| Crystal | Space group | lab value | Functional | Mean atomic volume [Å3/atom] |
|---|---|---|---|---|
| YNiAlSi | Cmcm | - | r²SCAN | 17.1 |
| PdNa2H6 | Fm-3m, #225 | - | HSEsol | 10.6 |
| Mg4CdS5 | Cmc21 | - | r²SCAN | 23.2 |
| In2CdSiAs4 | I-42m, #121 | - | r²SCAN+rVV10 | 25.9 |
| CdBiO3 | R3, #146 | - | r²SCAN | 14.4 |
| PbSe4 | P1, #1 | - | r²SCAN+rVV10 | 28.6 |
| GeTe2Se2S6O18F6 | P-1 | - | HSE06+D3 | 15.9 |
| CaPtAuRhO6 | P2/m | - | r²SCAN | 11.9 |
| yttrium oxyorthogermanate | Pnma, #62 | Y2GeO5 (C2/c): volume 14.09 Å³/atom (300 K, diffraction) | r²SCAN | 13.1 |
| HfCo7 | P4/mmm | - | r²SCAN | 11.8 |
| AgPd2Mg | I4/mmm, #139 | - | r²SCAN | 15.9 |
| tetragonal pentavanadium trisilicide | - | volume 13.21 Å³/atom (diffraction) | r²SCAN | 12.8 |
| zinc phosphide | Ia-3, #206 | Zn3P2 (P42/nmc): volume 18.59 Å³/atom (diffraction) | r²SCAN | 18.3 |
| L12 hafnium trialuminide | Pm-3m, #221 | - | r²SCAN | 16.8 |
| V2CaBaO7 | Pnma, #62 | - | r²SCAN+rVV10 | 14.8 |
| AlK6O3 | P-1, #2 | - | r²SCAN | 36.2 |